HSE06 run on Ba2BiTaO6 [R-3], +1.2% shear strain between [1-100] and [0001] (remark: doubtful) finished: average electron effective mass = 0.48 m_e
r2SCAN run on pyrite PtN2, -1.5% equibiaxial strain in (111) finished: volume per atom = 9 Å^3/atom
r2SCAN run on Rb2ZnSnTe4 [I-42m], -1.5% uniaxial strain along [001], other dimensions held finished: calculated minimum direct energy gap = 1.376 eV
PBEsol run on Y2Pd5PtSi [Cm] finished: average DOS within approximately ±0.2 eV of the Fermi level = 0.320 states/eV per atom
PBEsol run on CsGeO6Br [P312], on the lattice of CsGeO6I finished: GH = 26.96 GPa, Hill Young's modulus EH = 67.29 GPa, stiffness matrix element C11 = 138.6 GPa, stiffness matrix element C12 = 48.55 GPa, stiffness matrix element C13 = 8.95 GPa, stiffness matrix element C33 = 52.53 GPa
MACE-MPA-0 (machine-learned potential) run on Ba4RuAu [C2/m] finished: lowest optical-branch frequency at the BZ center (negative for an imaginary mode) = 29.60 cm^-1
LDA run on Pd5Cu [Cmmm] finished: average DOS within approximately ±0.2 eV of the Fermi level = 1.414 states/eV per atom
MACE-MPA-0 (machine-learned potential) run on Cr2Nb2C3 [C2/m] finished: ΔEf = -0.4 eV per atom
r2SCAN run on IrGe [Pnma] finished: volume per atom = 16 Å^3/atom; vs expt.: volume 15.37 Å³/atom (diffraction)
HSE06 run on Li4HfS4 [I-42m] finished: average electron effective mass = 0.67 m_e
LDA run on NbFeAs [P-62m] (remark: not the ground state) finished: atomic orbital magnetic moment (most magnetic element) = 0.015 μB, ν (Hill average) = 0.324, polycrystalline longitudinal elastic wave velocity vl = 6.364 km/s, speed of sound (shear waves, polycrystal) = 3.251 km/s, elastic-constant Debye temperature TD = 456.6 K
r2SCAN run on In6AlSb7 [R3] finished: ΔEf = -0.2 eV per atom
PET-OMAD-S (machine-learned potential) run on Hf3NiO [Cmcm], lattice parameters set to Hf3NiN values finished: GH = 69.76 GPa, Hill Young's modulus EH = 182.1 GPa, ν (Hill average) = 0.305, polycrystalline longitudinal elastic wave velocity vl = 4.324 km/s, speed of sound (shear waves, polycrystal) = 2.290 km/s, elastic-constant Debye temperature TD = 307.4 K
PBEsol run on NpPd2Ge2 [I4/mmm] finished: average DOS within approximately ±0.2 eV of the Fermi level = 1.862 states/eV per atom, electron spin polarization in an energy window around EF = 59.92 %, largest on-site spin moment = 3.589 μB
LDA run on Sr2Mg2SiGe [P21/m] (remark: doubtful: it includes the strain energy of another functional's geometry) finished: ΔEf = -0.5 eV per atom
r2SCAN run on 1T-VS2 [P-3m1] finished: average DOS within approximately ±0.2 eV of the Fermi level = 0.726 states/eV per atom, Fermi velocity averaged over the Fermi surface = 3.125 10⁵ m/s
rVV10 run on C8H6N2O2Te4 [P-1] finished: average DOS within approximately ±0.4 eV of the Fermi level = 0.105 states/eV per atom
LDA run on C6H6N4O2 [P-1] finished: calculated E_gap = 2.2 eV
PBEsol run on CsPbInCl6 [P312], -0.75% equibiaxial strain in (0001) finished: total energy per atom referenced to zero strain = 0.339 meV atom⁻¹, avg. in-plane stress (+ = tension) = -0.189 GPa
HISS run on C2H8NO2P [P21/c] finished: calculated E_gap = 7.5 eV
r2SCAN run on MgPb5Se6 [R32] finished: ΔEf = -0.7 eV per atom
PBEsol+DMFT run on Hf2VSe4Te2 [P3m1], on the lattice of Mo2VSe4Te2 finished: maximum long-time d-shell magnetic moment in the paramagnetic phase = 0.853 μB, largest instantaneous d-shell magnetic moment = 2.053 μB, QP mass enhancement = 1.511
PBEsol run on Zn2V3MnO8 [R-3m], +0.75% equibiaxial strain in (0001) finished: out-of-plane strain normal to (0001) = -0.622 %
SCAN run on Ge2SeTe [Pmn21] finished: average electron effective mass = 0.32 m_e